Simulation summary

Experimentally, unstrained Zn2NBr (Pna21) has a band gap of 3.28 eV. We ran PBE on Zn2NBr (Pnma) (+2.4% biaxial strain in the (100) plane, other dimensions held) and found that its calculated minimum direct band gap is 1.765 eV.